First-principles data

Formula & Symmetry & System & measured & Method & Result \\
\hline
CdIn5O8 & F-43m & (100) surface & - & r2SCAN+rVV10 & γ$_{surf}$ 0.98 J/m^2 \\
Zr$_{2}$TiN$_{4}$ & Fd-3m, cubic & - & - & r2SCAN & calculated lowest direct bandgap 0.93 eV \\
Ta$_{2}$C & Pnnm, orthorhombic & - & Ta2C (P-3m1): volume 13.77 Å³/atom (293 K, diffraction) & r2SCAN & atomic volume 13.8 Å³/atom \\
MgBeC & R3m & - & - & HSE06 & calculated lowest direct bandgap 1.46 eV \\
ZnSnP$_{2}$ & P-4m2, tetragonal & - & - & r2SCAN & shear modulus μ 44 GPa; Young's modulus E 110 GPa \\
KHg & P-1 & - & - & PBEsol & room-temperature resistivity 45.2 μΩ-cm \\
KBa$_{2}$SrTi$_{2}$Ta$_{2}$O$_{12}$ & P6$_{3}$/mmc, hexagonal & - & - & r2SCAN & incompressibility 162 GPa \\
AlBO3 & P6322 & - & - & a fit to the RPA's screening (on r2SCAN's bands) & inverse screening length 1.53 Å⁻¹ \\
MgSb$_{2}$Te$_{4}$ & R-3m, rhombohedral & - & - & vdW-DF-cx & volumetric mass density 6.05 g/cc; energy relative to the most stable decomposition products 7 meV/atom \\
CaMg2P2 & P-3m1 & (20-21) surface & - & r2SCAN & γ$_{surf}$ 0.89 J/m^2 \\
CdGe$_{8}$Se$_{2}$ & P-3m1, trigonal & - & - & r2SCAN+rVV10 & net magnetic moment μ 0.00 μ_B/atom \\
CsK$_{8}$Br & I4/mmm, tetragonal & (109) surface plane & - & r2SCAN+rVV10 & γ$_{surf}$ 0.16 J/m^2 \\